compound	symmetry	theory	remark	mean atomic volume [Å^3/atom]	experimental value
Pd14BiPbAs4	Cmmm	MS-B86bl	-	16.7	-
Mn<sub>2</sub>TiS<sub>6</sub>	C2/m, #12	r2SCAN+rVV10	-	19.0	-
CsBr	P6<sub>3</sub>/mmc, #194	PBEsol	-	46.0	-
Co<sub>2</sub>HfB<sub>2</sub>	I4/mmm, #139	SevenNet-0 (machine-learned potential)	-	10.2	-
Si<sub>2</sub>SO<sub>3</sub>	C2, #5	HSE06	-	17.0	-
PtTiS<sub>3</sub>Se	Cm, #8	rVV10	-	20.3	-
CmCl<sub>3</sub>	P6<sub>3</sub>/m, #176	PBEsol	-	24.0	-
Cs2GeF2Br4	I4/mmm	PET-MAD-S 1.6 (machine-learned potential)	-	32.5	-
V<sub>2</sub>RbCsN<sub>4</sub>	F-43m, #216	LDA	-	16.9	-
Ru<sub>5</sub>Mo<sub>2</sub>W	Fmm2, #42	r2SCAN	-	14.3	-
Sn<sub>2</sub>CdZnSb<sub>4</sub>	I-4, #82	LDA	-	31.6	-
Al<sub>2</sub>Se<sub>2</sub>S	P1, #1	PBEsol	doubtful: it relaxed to a cell whose proportions differ from the given one's by over 8%	23.5	-
SiSbSe<sub>3</sub>	R-3, #148	PET-OMat-S+D3(BJ) (machine-learned potential)	-	25.6	-
Cd6SSe4Te	C2	PBEsol	-	28.4	-
RuLaGe	P4/nmm, #129	PBEsol	-	21.4	-
AlIn<sub>2</sub>N<sub>3</sub>	I-4m2, #119	PBEsol	-	13.6	-
Cu<sub>4</sub>Rh<sub>3</sub>	I4/mmm, #139	r2SCAN+SOC	-	12.5	-
Zn<sub>2</sub>Au<sub>4</sub>YMg	R-3m, #166	MACE-MPA-0 (machine-learned potential)	-	18.7	-
Cd<sub>2</sub>Mg<sub>2</sub>AsSe<sub>2</sub>I	P1, #1	HSE06	-	30.0	-
Ir<sub>2</sub>Ru<sub>2</sub>La<sub>2</sub>AsP<sub>3</sub>	C2, #5	r2SCAN+SOC	-	18.4	-
Bi<sub>2</sub>Mg<sub>4</sub>Ba<sub>4</sub>SbAsH<sub>4</sub>	Pm, #6	rSCAN	-	25.6	-
Ag8Ga	I4/mmm	PBEsol	-	16.5	-
AgH<sub>3</sub>NBr	P2<sub>1</sub>/m, #11	PBEsol	-	13.8	volume = 13.75 Å³/atom (100 K, diffraction)
Bi<sub>6</sub>SbAs<sub>3</sub>Se<sub>4</sub>	P1, #1	r2SCAN	doubtful: this method may have relaxed the cell to another structure than the given one	30.5	-
Bi2Se2Te	R3m	rVV10	-	31.9	Bi2Se2Te (R-3m): volume = 29.43 Å³/atom (diffraction)
PbSn<sub>3</sub>Si<sub>2</sub>	I-4m2, #119	LDA	-	29.9	-
Sn<sub>3</sub>SiGe<sub>4</sub>C<sub>8</sub>	Fmm2, #42	r2SCAN	-	13.1	-
Hf<sub>5</sub>SSe<sub>9</sub>	Cm, #8	PET-OMat-S+D3(BJ) (machine-learned potential)	-	24.0	-
Cu4Hg2Si2Te5S3	P1	PET-MAD-S 1.6+D3(BJ) (machine-learned potential)	-	24.3	-
Pb<sub>2</sub>Na<sub>2</sub>S<sub>3</sub>	C2/m, #12	WC	-	28.3	-
InAlB<sub>6</sub>N<sub>6</sub>P<sub>2</sub>	C2, #5	rev-vdW-DF2	-	22.6	-
Mg2Cu3Si	P63/mmc	MACE-MPA-0 (machine-learned potential)	-	14.5	-